{"formula": "Sc3InYN5", "sg": "R3m", "xc": "MS1", "enthalpy of formation [eV per atom]": -1.47}
{"formula": "Mn2CoB2", "sg": "Cmmm", "xc": "r²SCAN", "density of states N(E) averaged over approximately E_F ± 0.2 eV [states/eV per atom]": 0.347, "spin polarization near E_F [%]": 47.19, "largest local spin magnetic moment μ_spin [Bohr magnetons]": 2.804}
{"formula": "Ga4CN2O", "sg": "I-42m", "xc": "sX-LDA", "calculated energy band gap [eV]": 2.28}
{"formula": "Nb3Au2", "sg": "I4/mmm", "case": "-1.2% biaxial strain in the (001) plane", "xc": "MACE-MPA-0 (machine-learned potential)", "lowest q = 0 optical phonon frequency ν_opt (minus sign if imaginary) [cm-1]": 92.00}
{"formula": "Ba4Hf3PbO12", "sg": "P4/mmm", "xc": "r²SCAN", "remark": "doubtful: two programs disagree under PBEsol", "directional harmonic mean hole mass ⟨1/m_h*⟩⁻¹ [mₑ]": 0.622}
{"formula": "Cd4ZnSTe4", "sg": "R3m", "case": "-1% biaxial strain in the (11-20) plane", "xc": "PBEsol", "remark": "without LO-TO splitting", "maximum zone-center phonon frequency (no LO-TO splitting) [cm-1]": 272}
{"formula": "Y2Ag2TeSe3", "sg": "Cm", "xc": "r²SCAN", "mean Se–neighbor distance (5 nearest neighbors) [Å]": 2.832, "mean Te–neighbor distance (5 nearest neighbors) [Å]": 2.962}
{"formula": "IrNiCuAl3", "sg": "P4mm", "xc": "AM05", "volume [Å3/atom]": 12.6}
{"formula": "CaScTaCu2", "sg": "I-4m2", "xc": "HSE06", "remark": "doubtful: it relaxed to a cell whose proportions differ from the given one's by over 8%", "enthalpy of formation [eV per atom]": 0.33}
{"formula": "LaAuSn", "sg": "P6_3mc", "xc": "HSE06", "enthalpy of formation [eV per atom]": -0.97}
{"formula": "HgO", "sg": "P3221", "case": "+1.5% biaxial strain in the (11-20) plane", "xc": "BLYP+D3", "volume [Å3/atom]": 16.8, "observed": "unstrained HgO (Imm2): volume = 16.13 Å³/atom (diffraction)"}
{"formula": "arsenic sulfoiodide", "sg": "P2_1/m", "xc": "PBEsol+D3(BJ)", "lowest q = 0 optical phonon frequency ν_opt (minus sign if imaginary) [cm-1]": 70.82}
{"formula": "Ti2SnS5Se", "sg": "P3m1", "case": "on the lattice of Hf2SnS5Se", "xc": "r2SCAN+D3(BJ)", "remark": "without LO-TO splitting", "maximum zone-center phonon frequency (no LO-TO splitting) [cm-1]": 356}
{"formula": "Ag2P2O7", "sg": "C2/m", "case": "+3.38% shear strain between [001] and [010]", "xc": "HSE06", "calculated minimum vertical band gap [eV]": 0.695, "strain energy [meV atom⁻¹]": 1.844, "τ_shear [GPa]": 1.342}
{"formula": "ZrSiO4", "sg": "I41/amd", "xc": "PBEsol", "VRH shear modulus G [GPa]": 101.6, "aggregate Young's modulus Y (VRH) [GPa]": 264.2, "C11 [GPa]": 404.4, "C12 [GPa]": 67.59, "C13 [GPa]": 150.2, "C33 [GPa]": 467.0, "observed": "shear modulus = 109 GPa (zircon, single crystal, 298 K, isotropic average, nonmetamict), Young's modulus = 165 GPa (zircon, ceramic, 298 K), C11 = 423.7 GPa (zircon, single crystal), C12 = 70.3 GPa (ultrasonic pulse superposition and phase comparison), C13 = 154.2 GPa (zircon, single crystal, 298 K), C33 = 490 GPa (zircon, single crystal, set iii of three)"}
{"formula": "Sc4S", "sg": "R-3m", "xc": "MACE-MPA-0 (machine-learned potential)", "volume [Å3/atom]": 22.6}
{"formula": "Tl2Ga2AlAs5", "sg": "R3m", "case": "on the lattice of Tl2Ga2AlSb5", "xc": "PBEsol", "remark": "without LO-TO splitting", "maximum zone-center phonon frequency (no LO-TO splitting) [cm-1]": 278}
{"formula": "Ba2Rh4Ga2AsP", "sg": "Amm2", "xc": "HISS+SOC", "density of states N(E) averaged over approximately E_F ± 0.4 eV [states/eV per atom]": 0.194}
{"formula": "Zr2S", "sg": "P-3m1", "xc": "LDA", "density of states N(E) averaged over approximately E_F ± 0.2 eV [states/eV per atom]": 0.492, "mean Fermi speed [10⁵ m/s]": 3.307}
{"formula": "MgZn4S3Te2", "sg": "R3m", "xc": "PBEsol", "enthalpy of formation [eV per atom]": -0.64}
{"formula": "BaPtSn2", "sg": "R-3m", "xc": "LDA", "lowest q = 0 optical phonon frequency ν_opt (minus sign if imaginary) [cm-1]": 69.51}
{"formula": "HfV2S3Se3", "sg": "P3m1", "xc": "EV93", "density of states N(E) averaged over approximately E_F ± 0.2 eV [states/eV per atom]": 0.370, "spin polarization near E_F [%]": 84.69, "largest local spin magnetic moment μ_spin [Bohr magnetons]": 1.254}
{"formula": "W3Mo3Al2C4", "sg": "P-3m1", "xc": "PBEsol", "remark": "without LO-TO splitting", "maximum zone-center phonon frequency (no LO-TO splitting) [cm-1]": 662}
{"formula": "L11 PdAg", "sg": "R-3m", "xc": "MACE-MPA-0 (machine-learned potential)", "volume [Å3/atom]": 16.5}